DFT results

Calculations on Cd<sub>2</sub>TeSe [P4mm] with r²SCAN+rVV10 yield a density of states N(E) averaged over approximately E<sub>F</sub> ± 0.4 eV of 0.149 states/eV per atom. Calculations on Sn<sub>2</sub>Ge<sub>3</sub>Si<sub>7</sub> [Cm] (uniaxially strained by +3% along [001]) with r2SCAN yield a density of states N(E) averaged over approximately E<sub>F</sub> ± 0.4 eV of 0.169 states/eV per atom, a strain energy E<sub>s</sub> of 9.406 meV per atom and an axial stress under uniaxial loading (tensile positive) of 4.373 GPa. With r²SCAN+D3(BJ), we obtain for Sn<sub>2</sub>Au<sub>7</sub>Rb<sub>4</sub> [R-3m] a density of states N(E) averaged over approximately E<sub>F</sub> ± 0.4 eV of 0.247 states/eV per atom. With AM05, we obtain for Pd<sub>2</sub>MnSb [P4/mmm] (ferromagnetic (110) planes stacked antiferromagnetically) a density of states N(E) averaged over approximately E<sub>F</sub> ± 0.4 eV of 0.609 states/eV per atom and a largest local magnetic moment (spin contribution) of 3.826 Bohr magnetons. Experimentally, Pd2MnSb (Fm-3m) has an ordered moment of 4.4 μB (for Mn, magnetic and neutron diffraction study). Calculations on HfNbO4 [Pc] (on the lattice of HfVO4) with PBEsol yield a density of states N(E) averaged over approximately E<sub>F</sub> ± 0.4 eV of 0.394 states/eV per atom. Calculations on IrCo2NiSi8 [R3m] with SCAN yield a density of states N(E) averaged over approximately E<sub>F</sub> ± 0.4 eV of 0.259 states/eV per atom. Calculations on CaMgPt6O8 [Pm-3] with TPSS yield a density of states N(E) averaged over approximately E<sub>F</sub> ± 0.4 eV of 0.211 states/eV per atom. Calculations on Co<sub>6</sub>ZrGe<sub>4</sub>Si<sub>2</sub> [P-6m2] with AM05 yield a density of states N(E) averaged over approximately E<sub>F</sub> ± 0.4 eV of 0.705 states/eV per atom. Calculations on YTiZr2 [P3m1] (-1.5% biaxial strain in the (0001) plane) with r2SCAN yield a density of states N(E) averaged over approximately E<sub>F</sub> ± 0.4 eV of 1.136 states/eV per atom. Calculations on MoW<sub>3</sub>GeSi<sub>7</sub> [I4mm] (biaxially strained by -3% in the (110) plane) with PBE yield a density of states N(E) averaged over approximately E<sub>F</sub> ± 0.4 eV of 0.133 states/eV per atom, a strain energy E<sub>s</sub> of 41.85 meV per atom and an average in-plane stress (σ<sub>xx</sub> + σ<sub>yy</sub>)/2 (tensile > 0) of -16.53 GPa. Calculations on Co<sub>5</sub>Ir<sub>5</sub>Ru<sub>2</sub> [P3m1] (biaxially strained by -1.5% in the (0001) plane) with PBEsol yield a density of states N(E) averaged over approximately E<sub>F</sub> ± 0.4 eV of 1.167 states/eV per atom, a spin polarization near the Fermi level of -0.15 %, a largest local magnetic moment (spin contribution) of 1.594 Bohr magnetons, a strain energy E<sub>s</sub> of 12.25 meV per atom and an average in-plane stress (σ<sub>xx</sub> + σ<sub>yy</sub>)/2 (tensile > 0) of -10.65 GPa. Calculations on Mo<sub>5</sub>W<sub>3</sub>N<sub>8</sub> [Cm] (uniaxially strained by +1.5% along [001]) with PBE yield a density of states N(E) averaged over approximately E<sub>F</sub> ± 0.4 eV of 0.413 states/eV per atom, a strain energy E<sub>s</sub> of 3.598 meV per atom and an axial stress under uniaxial loading (tensile positive) of 8.479 GPa. With PBE, we obtain for TaCu<sub>2</sub>LaBa<sub>2</sub>O<sub>8</sub> [P4/mmm] (remark: doubtful) a density of states N(E) averaged over approximately E<sub>F</sub> ± 0.4 eV of 0.165 states/eV per atom. With PBEsol, we obtain for Au<sub>7</sub>Fe [I4/mmm] (uniaxially strained by -2% along [110]) a density of states N(E) averaged over approximately E<sub>F</sub> ± 0.4 eV of 0.724 states/eV per atom, a largest local magnetic moment (spin contribution) of 3.112 Bohr magnetons, a strain energy E<sub>s</sub> of 0.779 meV per atom and an axial stress under uniaxial loading (tensile positive) of -0.827 GPa. Calculations on VTa<sub>3</sub>O<sub>8</sub> [P2/m] (biaxially strained by +2% in the (001) plane) with PBE yield a density of states N(E) averaged over approximately E<sub>F</sub> ± 0.4 eV of 0.464 states/eV per atom, a spin polarization near the Fermi level of 33.56 %, a largest local magnetic moment (spin contribution) of 2.101 Bohr magnetons and an average in-plane stress (σ<sub>xx</sub> + σ<sub>yy</sub>)/2 (tensile > 0) of 4.430 GPa. Calculations on Pb<sub>5</sub>Ge<sub>2</sub>Si<sub>5</sub> [P3m1] (P = 8 GPa) with LDA yield a density of states N(E) averaged over approximately E<sub>F</sub> ± 0.4 eV of 0.356 states/eV per atom.